Calculated properties

With GGA-PBEsol, we obtain for indium aluminum phosphide (InAl₂P₃) (I-4m2) ((001) in-plane biaxial strain of -1%) a volume of 21.8 Å³/atom.
With MACE-MPA-0 (machine-learned potential), we obtain for Ag₂CuAsS₄ (I-42m) a volume of 21.6 Å³/atom.
With HSE, we obtain for magnesium germanide (MgGe₂) (R-3m) a volume of 20.9 Å³/atom.
With MS0, we obtain for NbN (Pm-3m) a volume of 12.7 Å³/atom. As measured, NbN (Fm-3m) has a volume of 10.52 Å³/atom (diffraction).
With PET-OMAD-S (machine-learned potential), we obtain for PbSe (lead monoselenide) (R-3m) a volume of 28.4 Å³/atom. As measured, PbSe (Fm-3m) has a volume of 28.71 Å³/atom (diffraction).
Calculations on the Ti-Ag-Al compound Ti₂AgAl₈ (P4/mmm) with r²SCAN yield a volume of 16.4 Å³/atom.
With PET-OMat-S (machine-learned potential), we obtain for vanadium boride (VB₄) (Immm) a volume of 7.9 Å³/atom.
Calculations on TaNbSi₃C₅ (P3m1) with r²SCAN yield a volume of 11.9 Å³/atom.